Crystal & Symmetry & Case & Functional & Result & measured \\
\hline
FeNi & R$\bar{3}$m & - & r2SCAN meta-GGA & magnetic moment 1.7 μB/atom & Fe0.5Ni0.5 (alloy, Fm-3m): saturation moment per atom 1.65 μB (magnetisation) \\
1T-TaSe2 & P-3m1 & -3% biaxial strain in the (0001) plane & DFT-LDA & volume 19 Å³/atom & unstrained TaSe2 (P63/mmc): volume 21.58 Å³/atom (diffraction) \\